Calculated properties

Ag1 Ba2 Hf1 Li1 O8 Sc2 Sr2 Te2 in I$\bar{4}$m2
functional: r2SCAN meta-GGA
volume: 17.4 Å³ per atom

Ge1 Mg1 O12 S3 in R3c
functional: r2SCAN meta-GGA
volume: 12.8 Å³ per atom

Bi8Se9 in R-3m
functional: r²SCAN+rVV10
volume: 29.8 Å³ per atom

Ni37 O40 Os2 in P$\bar{1}$
functional: r²SCAN+U
volume: 9.4 Å³ per atom

ordered Mg$_{0.8}$Cd$_{0.2}$O in I4/m
functional: r2SCAN meta-GGA
volume: 10.1 Å³ per atom

Pt3 Ta1 in P6$_{3}$/mmc
functional: r2SCAN meta-GGA
volume: 15.6 Å³ per atom
measured: Pt3 Ta1 (Pmmn): volume = 15.39 Å³/atom (diffraction)

Ac1 Ge3 Ti1 in P6$_{3}$/mmc
functional: r2SCAN meta-GGA
volume: 21.5 Å³ per atom

Ta3C2 in R3m
functional: r2SCAN meta-GGA
volume: 12.8 Å³ per atom